Calculated properties

1. tetragonal FeCuN in P4/nmm, under 4 GPa: LDA net magnetization 0.79 μB/atom
2. Heusler TaCo2Al, (001) biaxial strain, ε = -0.75%: r²SCAN+SOC net magnetization 0.50 μB/atom [measured: unstrained TaCo2Al (L2_1, Fm-3m): saturation moment per atom 0.375 μB]
3. NiCN2 in R-3m: GGA-PBEsol net magnetization 0.00 μB/atom
4. tetragonal PtCuNi2 in P4/mmm: HSE06 net magnetization 0.50 μB/atom
5. tetragonal Gd2AsO2 in I4/mmm: SCAN+rVV10 net magnetization 2.78 μB/atom
6. Ni3In in Pm-3m, -1.2% uniaxial strain along [001]: GGA-PBEsol net magnetization 0.17 μB/atom
7. trigonal CrFe2Ir9 in P-3m1: TM net magnetization 0.62 μB/atom
8. Sc2TiS4 in Cmmm, on the lattice of Sc2HfS4: GGA-PBEsol net magnetization 0.08 μB/atom
9. BaIrSiO6 in P312, -1% uniaxial strain along [11-20]: optB86b-vdW net magnetization 0.16 μB/atom
10. orthorhombic Ca2MnO3 in Immm, constrained to the Ca2CuO3 lattice: BEEF-vdW net magnetization 0.58 μB/atom
11. tetragonal Zr8Fe3Ge in P422: LDA net magnetization 0.12 μB/atom
12. cubic TiNbMn4 in F-43m: SCAN (remark: doubtful) net magnetization 0.90 μB/atom
13. monoclinic CoPt2Ni in P2/m: HSE12 net magnetization 0.89 μB/atom
14. monoclinic gadolinium orthotantalate in P2/c: PBEsol+SOC net magnetization 1.16 μB/atom [measured: GdTaO4 (C2/c): saturation moment per atom 1.147 μB (powder, saturating magnetisation at 2 K and 9 T)]
15. MnRuNiAl in F-43m: SCAN+rVV10 net magnetization 1.01 μB/atom
16. orthorhombic WRuCoNi in Pmmm, (001) in-plane biaxial strain of +3%, no out-of-plane cell relaxation: OFR2 net magnetization 0.23 μB/atom